First-principles data

## Cu
PBE results
K_0: 141 GPa
lab value: bulk modulus 137.1 GPa (300 K, ultrasonic pulse-echo)

## HfZrGe2O8 (No. 3), (100) biaxial strain, ε = +1%
PBEsol results
calculated E_gap: 3.54 eV

## Hf3ZrO8 (No. 121), biaxially strained by +2% in the (001) plane, cell otherwise fixed
PBE results
average nearest-neighbor distance: 2.081 Å
d_min(O–first shell): 2.075 Å
maximum first-shell O–neighbour separation r_max: 2.100 Å

## CsCl-type InSe
PET-MAD-S 1.6 (machine-learned potential) results
E_f: -0.21 eV atom⁻¹
lab value: InSe (phase not stated): formation enthalpy -120 kJ/mol

## GaSc4N5 (No. 166)
PET-OMAD-S (machine-learned potential) results
remark: without LO-TO splitting
top zone-centre optical mode: 661 cm^-1

## Gd2SbO2 (No. 139)
PBEsol results
V/N: 19.6 Å³/atom

## SnSi4C5 (No. 160), (0001) biaxial strain, ε = +3%
PBEsol results
hole effective mass m_h* harmonically averaged over directions: 0.627 m_e
strain-induced change in total energy: 30.01 meV atom⁻¹
average in-plane stress (tensile positive): 13.37 GPa

## AlB2 (P6/mmm), +2.25% biaxial strain in the (10-10) plane, other dimensions held
PBEsol results
calculated E_gap: 0.00 eV

## MgCdGa4O8 (No. 216), +1% uniaxial deformation along [110]
AM05 results
remark: doubtful
hole effective mass m_h* harmonically averaged over directions: 2.901 m_e

## Sn2GeSi5 (Cmm2)
PBEsol results
remark: doubtful: the gap is so narrow that the bands may be inverted
conduction-band effective mass: 0.36 m_e

## TaWSe2Te2 (No. 156)
PBE+D3(BJ) results
remark: doubtful
density of states within about 0.4 eV of the Fermi energy: 0.466 states/eV per atom

## SnSi4Ge11 (Pm), +2% biaxial strain in the (010) plane
GFN1-xTB (tight binding) results
V/N: 24.7 Å³/atom

## Ti2NBr (Pmm2)
PBE results
density of states within about 0.2 eV of the Fermi energy: 0.588 states/eV per atom
mean Fermi speed: 2.209 10⁵ m/s

## D022 HfAl3 (No. 139)
PBE results
density of states within about 0.2 eV of the Fermi energy: 0.320 states/eV per atom
mean Fermi speed: 6.623 10⁵ m/s
isotropically averaged Drude plasma energy: 4.806 eV
basal-plane Drude plasma energy ħω_p: 4.925 eV
intraband plasma frequency ω_p (E ∥ c): 4.558 eV
bulk resistivity × MFP, directional mean: 15.37 10⁻¹⁶ Ω m²

## HgGeI4, nanosheet
PBE results
IP: 6.17 eV

## rutile HfO2
HSE06 results
calculated lowest direct band-gap energy E_dir: 5.614 eV
lab value: HfO2 (phase not stated): smallest direct gap 5.9 eV

## MoVS3Te (P3m1), -1.2% biaxial strain in the (0001) plane
PBE+D3(BJ) results
strain component in the direction normal to (0001): 0.488 %

## MnFe2Co (No. 71)
PBEsol results
E_f: 0.05 eV atom⁻¹

## V2WMoS8 (No. 187), (0001) biaxial strain, ε = +0.75%
rev-vdW-DF2 results
unit-cell parameter a: 3.189 Å
c-axis lattice parameter: 24.10 Å
density ρ: 4.994 g/cc
average nearest-neighbor distance: 2.387 Å
d_min(V–first shell): 2.358 Å
maximum first-shell V–neighbour separation r_max: 2.359 Å

## HfTiN2 (No. 12), biaxially strained by +2.4% in the (001) plane, cell otherwise fixed
r2SCAN results
average nearest-neighbor distance: 2.163 Å
d_min(Ti–first shell): 2.141 Å
maximum first-shell Ti–neighbour separation r_max: 2.301 Å

## Pb3HfZr2O9 (P4/mmm), at 10 GPa
PET-OMat-S (machine-learned potential) results
V/N: 13.8 Å³/atom

## Mn2NiCo (No. 25)
PET-OMat-S (machine-learned potential) results
Hill shear modulus: 97.02 GPa
Hill Young's modulus E_H: 235.5 GPa
Poisson's ratio (Hill): 0.213
longitudinal wave velocity of the polycrystalline aggregate: 5.466 km/s
transverse acoustic velocity v_T in polycrystalline form: 3.299 km/s
Θ_D (elastic): 494.4 K

## LuGaO3 (P63/mmc), +1% biaxial strain in the (0001) plane
PBEsol results
calculated lowest direct band-gap energy E_dir: 2.954 eV

## PbGe9 (No. 160)
GFN1-xTB (tight binding) results
density of states within about 0.2 eV of the Fermi energy: 0.083 states/eV per atom

## Zn2SSe (No. 156), -1.5% uniaxial deformation along [0001]
PBEsol results
unit-cell parameter a: 3.896 Å
c-axis lattice parameter: 6.284 Å
density ρ: 4.861 g/cc
average nearest-neighbor distance: 2.344 Å
d_min(Se–first shell): 2.408 Å
maximum first-shell Se–neighbour separation r_max: 2.432 Å

## Mo2V2S7Se (No. 6), -3% uniaxial deformation along [001]
PBE+D3(BJ) results
V/N: 16.7 Å³/atom

## SnSi2 (No. 12), with the lattice vectors of GeSi2
r2SCAN results
density of states within about 0.4 eV of the Fermi energy: 0.101 states/eV per atom

## LiRh (No. 187), (0001) biaxial strain, ε = -2%
PBEsol results
strain component in the direction normal to (0001): 0.552 %

## WReTe4 (No. 187)
PBEsol results
total magnetic moment per atom: 0.00 Bohr magnetons per atom

## SiC (No. 8)
PET-OMAD-S (machine-learned potential) results
V/N: 10.5 Å³/atom
lab value: SiC (R3m): volume 10.33 Å³/atom (diffraction)

## WMoS2Se2 (P-6m2), +3.6% biaxial strain in the (0001) plane, other dimensions held
mBJ results
calculated E_gap: 0.00 eV
lab value: WMoS2Se2 (alloy, P63/mmc): optical gap 1.74 eV (nanostructure, UV-Vis absorbance)

## Ti2Cl3I3 (No. 6), +0.75% uniaxial deformation along [010]
vdW-DF-cx results
total magnetic moment per atom: 0.00 Bohr magnetons per atom